DFT results

We ran r²SCAN on YbZnH3 in Pm-3m and found that its formation energy is -0.1 eV/atom. When NaWO3 in Pm-3m is calculated with GGA-PBEsol, the formation energy is -2.2 eV/atom. We ran r²SCAN on K2AgSbS3 in P213 and found that its formation energy is -0.9 eV/atom. When ordered Na1.5Li0.5BeF4 in P21/c is calculated with r²SCAN, the formation energy is -3.3 eV/atom. Experiment gives Cs2Mo2O7 (P21/c) a formation enthalpy of -2302 kJ/mol (alpha, monoclinic, powder, 298.15 K, solution calorimetry). When cesium dimolybdate in P21/c is calculated with r²SCAN+rVV10, the formation energy is -2.3 eV/atom. We ran r²SCAN on La5DyAl2 in Pmmn and found that its formation energy is -0.2 eV/atom. As measured, Rb2O2 (Immm) has a formation enthalpy of -472 kJ/mol (298 K). We ran r²SCAN+rVV10 on Rb2O2 in P-62m and found that its formation energy is -1.2 eV/atom. We ran r²SCAN on NaAu4In4 in I422 and found that its formation energy is -0.2 eV/atom. We ran optB86b-vdW on Ba2BrF2 in P4/nmm and found that its formation energy is -3.1 eV/atom. When YPaIr2Ge4 in Immm is calculated with GGA-PBEsol, the formation energy is -0.8 eV/atom. We ran r²SCAN on Nb4Mo11 in I4/m and found that its formation energy is -0.1 eV/atom. When TiPdSb in F-43m is calculated with r²SCAN, the formation energy is -0.6 eV/atom. We ran r²SCAN on Zr4CoP in P4/mcc and found that its formation energy is -0.6 eV/atom. We ran r²SCAN+D4 on Pt2Se5Br4 in P2/m and found that its formation energy is -0.3 eV/atom. We ran r²SCAN+rVV10 on Tc4O11F6 in P-1 and found that its formation energy is -1.7 eV/atom. We ran GGA-PBEsol on SrPd2Ga2 in I4/mmm and found that its formation energy is -0.7 eV/atom. We ran r²SCAN+rVV10 on BaTaN2 in P4/nmm and found that its formation energy is -1.2 eV/atom. When Mn2RuPt in P4/mmm is calculated with GGA-PBE, the formation energy is -0.2 eV/atom. When BiF4 in P4/nbm is calculated with r²SCAN+rVV10, the formation energy is -2.2 eV/atom. We ran r²SCAN on Ac3AlC in Pm-3m and found that its formation energy is -0.1 eV/atom. We ran r²SCAN on DyInPb2 in P4/mmm and found that its formation energy is -0.4 eV/atom. When K2Mg2H3F3 in R-3m is calculated with r²SCAN+rVV10, the formation energy is -2.0 eV/atom. When double perovskite barium magnesium tungstate is calculated with r²SCAN, the formation energy is -3.0 eV/atom. We ran r²SCAN+rVV10 on Ba2ThS6 in P42/nmc and found that its formation energy is -1.9 eV/atom.